DFT (PBEsol) predicts that the (100) surface of C54 TiSi2 (Fddd) (3.6 Å film) has a work function Φ of 4.02 eV. As measured, TiSi2 (Fddd) has a work function of 3.95 eV.
DFT (r2SCAN) predicts that the (1 0 0) Ti2SiGe3 surface (C2) (film 6.4 angstroms in thickness) (remark: doubtful: it includes the strain energy of another functional's geometry) has a surface formation energy of 1.57 J/m2.
r2SCAN+D4 gives a sheet of vulcanite (CuTe) (Pmmn) (4 layers) an electronic density of states near the Fermi level (within about 0.2 eV) of 0.357 states/eV per atom.
HSE06@PBE gives a neutral Ga vacancy in GaAlN2 (P3m1) (36-atom cell) a calculated widest DOS gap near the Fermi level E_F of 2.138 eV, a calculated gap between the highest occupied and lowest unoccupied levels of 0.661 eV, a total spin magnetic moment of the cell of 3 Bohr magnetons and a maximum local spin moment of 0.229 Bohr magnetons.
DFT (PBE) predicts that Bi incorporated on the Cd sublattice (Bi_Cd) (site 1 of 2) in Mg2Cd2ZnHgTe6 (C2) (substituted fraction x = 1/6) has a calculated widest DOS gap near the Fermi level E_F of 0.848 eV and a calculated gap between the highest occupied and lowest unoccupied levels of 0.000 eV.
PBE+D3(BJ) gives an isolated sheet of HfZrSSe3 (Pm) (1-layer-thick film) an E_vac − E_CBM of 5.11 eV.
DFT (PBEsol) gives the (1 0 0) facet of lithium calcium germanate (Li2CaGeO4) (I-42m) (film 5.1 angstroms in thickness) a surface formation energy of 0.97 J/m2.
DFT (PBE) predicts that the (11-20) surface of Ga3PAsSb (P3m1) (4.1 Å film) has an ionisation energy of 5.18 eV.
AM05 gives Al3Ni2 (R-3m) a ΔH_f of -0.33 eV atom⁻¹. As measured, Al3Ni2 (P-3m1) has a formation enthalpy of -67.5 kcal/mol, or -0.585 eV/atom (298 K).
hybrid DFT (HSE06) predicts that an isolated sheet of gallium monoselenide (GaSe) has an E_vac − E_CBM of 3.18 eV.
WC predicts that Sn2GeSiO8 (P-1) has a hole eff. mass (directional harmonic avg.) of 1.653 mₑ and an enthalpy of mixing ΔH_mix from the C2/m end members Ge3SiO8 and Sn3SiO8 of 9.610 meV/atom.
DFT (r2SCAN) gives a neutral O-site vacancy (V_O) (site 1 of 2) in Sr2TiMoO6 (I4/m) (30-atom supercell) an electronic density of states near the Fermi level (within about 0.4 eV) of 0.391 states/eV per atom.
DFT (PBEsol) predicts that zinc-blende InSb (F-43m) (remark: doubtful: the k-mesh, or the interpolation on it, may be too coarse) has an arithmetic mean of the Voigt and Reuss shear moduli of 13.10 GPa, a Hill-averaged Young's modulus of 35.64 GPa, a C11 of 56.32 GPa, a C12 of 35.73 GPa, a C44 of 15.39 GPa and an isotropic Poisson ratio (VRH) of 0.360. In experiments on InSb (F-43m), the shear modulus is 24.2 GPa (zincblende, isotropic polycrystal average), the Young's modulus is 61.9 GPa (zincblende, isotropic polycrystal average), the C11 is 67.2 GPa (single crystal, 298 K, adiabatic), the C12 is 36.5 GPa (single crystal, 298 K, adiabatic), the C44 is 30.2 GPa (single crystal, 300 K) and the Poisson's ratio is 0.298 (isotropic average of measured elastic constants).
r2SCAN0 predicts that Co2SiGe (P21) (remark: doubtful: the step to a band edge, which was taken from another method's bands, may not hold here) has a calculated E_g of 0.53 eV.
MACE-MPA-0 (machine-learned potential) predicts that Co incorporated on the Fe sublattice (Co_Fe) in collapsed tetragonal calcium iron arsenide (substituted fraction x = 1/10) has a substitutional energy of -0.31 eV.
rev-vdW-DF2 predicts that an isolated sheet of Mo2S3Se (Cm) (2-layer stack) (remark: doubtful) has an ionisation energy of 5.96 eV.